Zr2Ta2C3Si in Imm2 was studied in r²SCAN, where its volume equals 13.5 Å³/atom.
Mg5Se3Te2 in R3m was studied in HSE06, where its volume equals 29.2 Å³/atom.
Sb3AsO4F4 in P1 was studied in rVV10, where its volume equals 17.1 Å³/atom.
Within HSE06, CaZrBi2 in R-3m is found to have a volume of 29.8 Å³/atom.
Within r2SCAN+SOC, Nb3Ru6In2Ga in Immm is found to have a volume of 15.5 Å³/atom.
Within HSE06, Fe3Ir in Pm-3n is found to have a volume of 13.3 Å³/atom.
LiPtGa in P63/mmc was studied in PET-OMat-S (machine-learned potential), where its volume equals 15.0 Å³/atom.
Within r²SCAN, Nb3MoCN2 in Imm2 is found to have a volume of 11.8 Å³/atom.
Within Stillinger-Weber (force field), CdZn3SeTe3 in R3m (under 4 GPa pressure) is found to have a volume of 26.5 Å³/atom.
Mg6SO3Se2 in P1 (+3% biaxial strain in the (100) plane) was studied in r²SCAN, where its volume equals 18.0 Å³/atom.
Within r²SCAN, Pb4SeTe3 in P4/mmm (-3% equibiaxial strain in (110)) is found to have a volume of 31.7 Å³/atom.
Within PET-OMat-S (machine-learned potential), Ru2Rh4In5Ga in I4mm is found to have a volume of 16.5 Å³/atom.
Within PET-OMAD-S (machine-learned potential), ScZrGe in P4/nmm is found to have a volume of 20.1 Å³/atom.
TiMoCo2 in Cmmm was studied in PBEsol, where its volume equals 12.5 Å³/atom.
GaAl2P3 in P3m1 was studied in PBEsol, where its volume equals 20.3 Å³/atom.
Ag2ZnSiO4 in Pc (-1% uniaxial deformation along [001]) was studied in HSE12, where its volume equals 13.1 Å³/atom. When unstrained Ag2ZnSiO4 (Pc) is measured, the volume is 12.98 Å³/atom (diffraction).
CrCu2ScN in P4/mmm was studied in PBEsol, where its volume equals 12.3 Å³/atom.
Within GAM, WTa3 in Cmmm is found to have a volume of 17.6 Å³/atom.
CaSb2O6 in C2/m was studied in PBEsol, where its volume equals 14.1 Å³/atom. In experiments on CaSb2O6 (P-31m), the volume is 13.27 Å³/atom (294 K, diffraction).
rocksalt InN in Fm-3m was studied in MS-B86bl, where its volume equals 12.8 Å³/atom. Measurements on InN (P63mc) find a volume of 15.39 Å³/atom (diffraction).
Within SevenNet-0 (machine-learned potential), VFeSb in P63/mmc (+3% uniaxial deformation along [1-100]) (remark: doubtful: the cells may differ in a second way, such as a distortion that only some of them made, so their differences needn't come from the stated change) is found to have a volume of 14.6 Å³/atom.
LaGaSe2 in P21 (+3% biaxial strain in the (001) plane) was studied in MACE-MPA-0 (machine-learned potential), where its volume equals 26.6 Å³/atom.
Within MACE-MPA-0 (machine-learned potential), Ni2Si in P-62m is found to have a volume of 11.0 Å³/atom. When Ni2Si (P63/mmc) is measured, the volume is 10.51 Å³/atom (diffraction).
Within PET-OMat-S (machine-learned potential), IrRu3 in Cmmm is found to have a volume of 14.0 Å³/atom.